{"compound": "Al4 Os5", "space_group": "I4/mmm", "method": "r2SCAN", "net moment [μB/atom]": 0.00}
{"compound": "matlockite (PbClF)", "space_group": "P4/nmm", "method": "r2SCAN", "electronic permittivity by r2SCAN": 4.30}
{"compound": "orthorhombic AgInS2", "method": "HSE06", "volume [Å³/atom]": 24.9, "experiment": "volume = 24.22 Å³/atom (diffraction)"}
{"compound": "Se1 Ta1 Te1", "space_group": "P6_3mc", "method": "r²SCAN+D4", "volume [Å³/atom]": 25.3}